First-principles data

compound & symmetry & case & theory & volume [Å³ per atom] & experimental value \\
\hline
HgS & R3m & - & Stillinger-Weber (force field) & 25.1 & HgS (F-43m): volume = 25.05 Å³/atom (diffraction) \\
tetragonal V5Ru3 & P4/mmm, #123 & +1.5% biaxial strain in the (001) plane & PET-OMat-S (machine-learned potential) & 13.7 & - \\
RbBeSb & P63/mmc & - & PET-OMAD-S (machine-learned potential) & 28.7 & - \\
orthorhombic Ti2MoCoIr2Si3 & Amm2, #38 & - & MACE-MPA-0 (machine-learned potential) & 13.8 & - \\
C40 titanium disilicide & - & +0.5% uniaxial strain along [1-100] & PET-OMat-S (machine-learned potential) & 14.2 & unstrained TiSi2 (Fddd): volume = 14.14 Å³/atom (diffraction) \\
orthorhombic Hf3Ru4Ge4 & Immm, #71 & - & PET-OMAD-S (machine-learned potential) & 16.0 & - \\
M-carbon (C) & C2/m & - & GFN1-xTB (tight binding) & 5.8 & C (Fd-3m): volume = 5.67 Å³/atom (313 K, diffraction) \\
ScCoGa5 & P4/mmm & - & r²SCAN+rVV10 & 15.6 & - \\
hexagonal Nb4ZnC2As & P-6m2, #187 & +0.75% biaxial strain in the (0001) plane & MACE-MPA-0 (machine-learned potential) & 14.8 & - \\
hexagonal barium fluoride & - & at 4 GPa & PET-MAD-S 1.6 (machine-learned potential) & 15.8 & BaF2 (Fm-3m) at ambient pressure: volume = 19.86 Å³/atom (diffraction) \\
monoclinic PdV2Te6 & C2/m, #12 & - & r²SCAN+D3(BJ) & 24.5 & - \\
orthorhombic AuS2Cl & C222_1, #20 & - & rev-vdW-DF2 & 24.5 & - \\
triclinic C10H4N2S2 & P-1, #2 & -0.5% biaxial strain in the (010) plane & r²SCAN+D3(BJ) & 12.2 & unstrained C10H4N2S2 (P-1): volume = 12.78 Å³/atom (173 K, diffraction) \\
orthorhombic gallium tantalate (GaTaO4) & P2_12_12, #18 & - & HSE06 & 10.8 & - \\
cubic NaLaRuH6 & F-43m, #216 & - & WC & 10.5 & - \\
tetragonal Mn6C2O & P4_2/mnm, #136 & - & MACE-MPA-0 (machine-learned potential) & 14.1 & - \\